DFT results

Within optB86b-vdW, orthorhombic iron oxychloride (Pmmn) is found to have a local spin moment on Fe of 3.37 μB.
In the lab, FeSO4 (CrVO4 type, Cmcm) shows an ordered moment of 4.1 μB (for Fe). Within r²SCANh, orthorhombic ferrous sulfate (Pnma) is found to have a local spin moment on Fe of 3.43 μB.
orthoferrosilite (ferrous metasilicate) was studied in B3LYP, where its local spin moment on Fe equals 3.49 μB.
As measured, FeGe (P6/mmm) has an ordered moment of 1.67 μB (hexagonal, for Fe, 4.2 K). hexagonal iron germanide (P6/mmm) was studied in HSEsol, where its local spin moment on Fe equals 2.82 μB.
monoclinic bismuth iron molybdate was studied in B3LYP, where its local spin moment on Fe equals 3.82 μB.
As measured, FePd3 (Pm-3m) has an ordered moment of 3.1 μB (Cu3Au type, for Fe, atomically ordered, neutron diffraction) and an ordered moment of 0.35 μB (AuCu3 type, for Pd). Within BLYP, L12 FePd3 is found to have a local spin moment on Fe of 3.33 μB and a local spin moment on Pd of 0.34 μB.
As measured, FeLuO3 (P63cm) has an ordered moment of 2.84 μB (for Fe, at 6 K, by neutron diffraction, on a bulk sol-gel sample). orthorhombic FeLuO3 was studied in PBE0, where its local spin moment on Fe equals 3.98 μB.
berthierite (FeS4Sb2) was studied in vdW-DF-cx, where its local spin moment on Fe equals 0.00 μB.
Experiment gives SmFeO3 (Pnma) an ordered moment of 3.692 μB (single crystal, for Fe, single-crystal neutron diffraction at 300 K). Within optB86b-vdW, orthoferrite SmFeO3 (Pnma) (remark: 4f moments left out) is found to have a local spin moment on Fe of 3.51 μB.
orthorhombic dysprosium orthoferrite was studied in GGA-PBE (remark: 4f moments left out), where its local spin moment on Fe equals 3.53 μB.
When CuFeO2 (R-3m) is measured, the ordered moment is 4.4 μB (delafosite, for Fe). delafossite cuprous ferrite was studied in revPBE, where its local spin moment on Fe equals 3.66 μB.
Measurements on CuFeS2 (I-42d) find an ordered moment of 3.23 μB (chalcopyrite, tetragonal, for Fe, 300 K, powder neutron diffraction). Within B3LYP, chalcopyrite copper iron sulfide is found to have a local spin moment on Fe of 3.61 μB.
In the lab, FeCr2S4 (Fd-3m) shows an ordered moment of 4.2 μB (powder, for Fe, neutron diffraction) and an ordered moment of 2.64 μB (cubic spinel, for Cr, 4 K, neutron powder diffraction). spinel FeCr2S4 (Fd-3m) was studied in B3LYP, where its local spin moment on Fe equals 3.42 μB and its local spin moment on Cr equals 2.80 μB.
Measurements on FeWO4 (P2/c) find an ordered moment of 4.75 μB (for Fe, 30 K, neutron powder diffraction). ferberite (FeWO4) (P2/c) was studied in PBE+D3 (remark: D3 may have made this false), where its local spin moment on Fe equals 3.30 μB.
In experiments on RbFeMo2O8 (P-3), the ordered moment is 3.9 μB (for Fe, 2 K, neutron diffraction). trigonal rubidium iron molybdate (P-3m1) was studied in HSE06+D3 (remark: D3 may have made this false), where its local spin moment on Fe equals 4.07 μB.
Experiment gives KFeO2 (Pbca) an ordered moment of 3.91 μB (for Fe, neutron powder diffraction). Within HSE06+D3, KFeO2 (Pbca) is found to have a local spin moment on Fe of 3.71 μB.
Experiment gives Fe2TiO4 (phase not stated) an ordered moment of 4.2 μB (for Fe, 4.2 K). Within RPBE, inverse spinel iron orthotitanate (Imma) is found to have a local spin moment on Fe of 3.31 μB.
M-type hexaferrite SrFe12O19 was studied in revPBE+D3 (remark: D3 may have made this false), where its local spin moment on Fe equals 3.58 μB and its local spin moment on O equals 0.40 μB.
In experiments on FeAl (Pm-3m), the ordered moment is 0 μB (for Fe). B2 iron monoaluminide was studied in revPBE+D3, where its local spin moment on Fe equals 0.70 μB.
marcasite FeTe2 (Pnnm) was studied in HSE06+D3, where its local spin moment on Fe equals 0.00 μB.
XA-type CoFe2Si was studied in r²SCAN, where its local spin moment on Fe equals 2.81 μB and its local spin moment on Co equals 1.20 μB.
Within AM05, tetragonal BaFeO10Si4 (P4/ncc) is found to have a local spin moment on Fe of 3.31 μB.
When BaF4Fe (Cmc21) is measured, the ordered moment is 4.1 μB (for Fe, 4.2 K). Within B3LYP, orthorhombic BaF4Fe (Cmc2_1) is found to have a local spin moment on Fe of 3.40 μB.
As measured, FeCO3 (R-3c) has an ordered moment of 5 μB (calcite type, for Fe, neutron diffraction). calcite-type iron carbonate was studied in GGA-PBE, where its local spin moment on Fe equals 3.37 μB.